Simulation summary

r2SCAN meta-GGA run on NiY₃ (#12) finished: largest local moment = 0.13 μB, μ0M = 0.11 T, unsigned degree of spin polarisation at EF = 31 %, energy of the lowest non-ferromagnetic order relative to the ferromagnetic state = 23 meV per magnetic atom
r2SCAN meta-GGA run on N₁₂Re₃Ta₃Ti₂ (#189) (remark: the magnetic order is undecided) finished: largest local moment = 0.10 μB, μ0M = 0.06 T, unsigned degree of spin polarisation at EF = 42 %
r2SCAN meta-GGA run on Ni5Ge (Cmme) finished: largest local moment = 0.62 μB, μ0M = 0.00 T, unsigned degree of spin polarisation at EF = 0.00 %, energy of the lowest non-ferromagnetic order relative to the ferromagnetic state = -4 meV per magnetic atom
r2SCAN meta-GGA run on Ba₂IrO₄ (#139) (remark: the magnetic order is undecided) finished: largest local moment = 0.40 μB, μ0M = 0.09 T, unsigned degree of spin polarisation at EF = 33 %, energy of the lowest non-ferromagnetic order relative to the ferromagnetic state = 0.0 meV per magnetic atom [experiment: ordered moment = 0.34 μB (for Ir, muon spin rotation)]
r2SCAN meta-GGA run on GdHf3Ti8O23Cl (P1) (remark: the magnetic order is undecided) finished: largest local moment = 6.81 μB, μ0M = 0.19 T
r2SCAN meta-GGA run on Sr19O18(O2)2 (P4/mmm) (remark: the magnetic order is undecided) finished: largest local moment = 0.29 μB, μ0M = 0.03 T, energy of the lowest non-ferromagnetic order relative to the ferromagnetic state = 0.0 meV per magnetic atom
r2SCAN meta-GGA run on CsN₃₆Nb₆Si₁₈W₃ (#187) (remark: the magnetic order is undecided) finished: largest local moment = 0.21 μB, μ0M = 0.01 T, unsigned degree of spin polarisation at EF = 64 %
r2SCAN meta-GGA run on AgPt₃ (#166) (remark: the magnetic order is undecided) finished: largest local moment = 0.18 μB, μ0M = 0.06 T, unsigned degree of spin polarisation at EF = 16 %, energy of the lowest non-ferromagnetic order relative to the ferromagnetic state = 0.0 meV per magnetic atom
r2SCAN meta-GGA run on BiCoO₃ (#161) finished: largest local moment = 0.10 μB, μ0M = 0.00 T, energy of the lowest non-ferromagnetic order relative to the ferromagnetic state = 33 meV per magnetic atom [experiment: BiCoO3 (tetragonal, P4mm): ordered moment = 3.24 μB (for Co)]
r2SCAN meta-GGA run on O₄RuTa (#18) finished: largest local moment = 0.57 μB, μ0M = 0.00 T, energy of the lowest non-ferromagnetic order relative to the ferromagnetic state = -7 meV per magnetic atom
r2SCAN+rVV10 run on LaBi4Ni2O4 (I4/mmm) (remark: the magnetic order is undecided) finished: largest local moment = 0.61 μB, μ0M = 0.10 T, unsigned degree of spin polarisation at EF = 21 %, energy of the lowest non-ferromagnetic order relative to the ferromagnetic state = 0.0 meV per magnetic atom
r2SCAN+rVV10 run on GdGe₃₀InSe₈Te₂₄ (#8) (remark: the magnetic order is undecided) finished: largest local moment = 7.01 μB, μ0M = 0.05 T, unsigned degree of spin polarisation at EF = 4 %, energy of the lowest non-ferromagnetic order relative to the ferromagnetic state = 0.0 meV per magnetic atom
r2SCAN+U run on FeMoO4 (P2/c) finished: largest local moment = 3.42 μB, μ0M = 0.00 T
r2SCAN meta-GGA run on LaSi (Cmcm) finished: largest local moment = 0.16 μB, μ0M = 0.00 T, unsigned degree of spin polarisation at EF = 0.00 %, energy of the lowest non-ferromagnetic order relative to the ferromagnetic state = -14 meV per magnetic atom
r2SCAN meta-GGA run on CoFe₂NiPt₂ (#43) finished: largest local moment = 3.22 μB, μ0M = 1.45 T, unsigned degree of spin polarisation at EF = 57 %, energy of the lowest non-ferromagnetic order relative to the ferromagnetic state = 59 meV per magnetic atom
r2SCAN meta-GGA run on Fe₇N₂ (#20) finished: largest local moment = 2.74 μB, μ0M = 2.19 T, unsigned degree of spin polarisation at EF = 36 %, energy of the lowest non-ferromagnetic order relative to the ferromagnetic state = 63.5 meV per magnetic atom
r2SCAN+rVV10 run on Cl₈In₂V₃ (#12) (remark: the magnetic order is undecided) finished: largest local moment = 2.43 μB, μ0M = 0.11 T, energy of the lowest non-ferromagnetic order relative to the ferromagnetic state = -33 meV per magnetic atom
r2SCAN+rVV10 run on Cs2TlUCl6 (P21/c) (remark: the magnetic order is undecided) finished: largest local moment = 2.69 μB, μ0M = 0.10 T, energy of the lowest non-ferromagnetic order relative to the ferromagnetic state = 0.0 meV per magnetic atom
r2SCAN meta-GGA run on AuFe₅Pt₄ (#83) finished: largest local moment = 3.27 μB, μ0M = 1.44 T, unsigned degree of spin polarisation at EF = 56 %, energy of the lowest non-ferromagnetic order relative to the ferromagnetic state = 40 meV per magnetic atom
r2SCAN+D4 run on BiITe₃V₂ (#156) finished: largest local moment = 2.60 μB, μ0M = 0.00 T, energy of the lowest non-ferromagnetic order relative to the ferromagnetic state = -89 meV per magnetic atom
r2SCAN+U run on O₁₃Si₄V₄ (#2) finished: largest local moment = 2.21 μB, μ0M = 0.00 T, energy of the lowest non-ferromagnetic order relative to the ferromagnetic state = -10 meV per magnetic atom
r2SCAN meta-GGA run on CoIr3 (Pm-3m) finished: largest local moment = 2.04 μB, μ0M = 0.00 T, unsigned degree of spin polarisation at EF = 0.00 %, energy of the lowest non-ferromagnetic order relative to the ferromagnetic state = -56 meV per magnetic atom
r2SCAN meta-GGA run on CoSnZr (#189) finished: largest local moment = 1.33 μB, μ0M = 0.00 T, unsigned degree of spin polarisation at EF = 0.00 %, energy of the lowest non-ferromagnetic order relative to the ferromagnetic state = -90 meV per magnetic atom
r2SCAN meta-GGA run on GaLiO₄V (#74) finished: largest local moment = 0.80 μB, μ0M = 0.00 T, energy of the lowest non-ferromagnetic order relative to the ferromagnetic state = -13 meV per magnetic atom
r2SCAN+rVV10 run on OSc₂ (#164) finished: largest local moment = 0.26 μB, μ0M = 0.00 T, unsigned degree of spin polarisation at EF = 0.00 %, energy of the lowest non-ferromagnetic order relative to the ferromagnetic state = -41 meV per magnetic atom
r2SCAN meta-GGA run on MnO₄Sr (#14) (remark: the magnetic order is undecided) finished: largest local moment = 0.77 μB, μ0M = 0.14 T, energy of the lowest non-ferromagnetic order relative to the ferromagnetic state = 2 meV per magnetic atom
r2SCAN+U run on CuFe₂Mo₃O₁₂ (#2) (remark: the magnetic order is undecided) finished: largest local moment = 3.99 μB, μ0M = 0.04 T, energy of the lowest non-ferromagnetic order relative to the ferromagnetic state = -3 meV per magnetic atom
r2SCAN+U run on Mn₂O₆ScTa (#146) finished: largest local moment = 4.22 μB, μ0M = 0.00 T, energy of the lowest non-ferromagnetic order relative to the ferromagnetic state = -16 meV per magnetic atom
HSE06 hybrid DFT run on Bi₂Fe₄O₉ (#55) finished: largest local moment = 3.99 μB, μ0M = 0.00 T, energy of the lowest non-ferromagnetic order relative to the ferromagnetic state = -186 meV per magnetic atom [experiment: ordered moment = 3.52 μB (single crystal, for Fe, 15 K, single-crystal neutron diffraction)]
HSE06 hybrid DFT run on Ti2CuAu3In2 (P-4m2) finished: largest local moment = 0.98 μB, μ0M = 0.00 T
r2SCAN meta-GGA run on CoGaMnNi (#119) finished: largest local moment = 3.39 μB, μ0M = 1.29 T, unsigned degree of spin polarisation at EF = 26 %, energy of the lowest non-ferromagnetic order relative to the ferromagnetic state = 133 meV per magnetic atom [experiment: CoGaMnNi (F-43m): saturation moment per atom = 1.117 μB (5 K, SQUID magnetometry)]
r2SCAN+rVV10 run on As₃₁EuIn₃₁S (#160) (remark: the magnetic order is undecided) finished: largest local moment = 6.72 μB, μ0M = 0.04 T, energy of the lowest non-ferromagnetic order relative to the ferromagnetic state = -1 meV per magnetic atom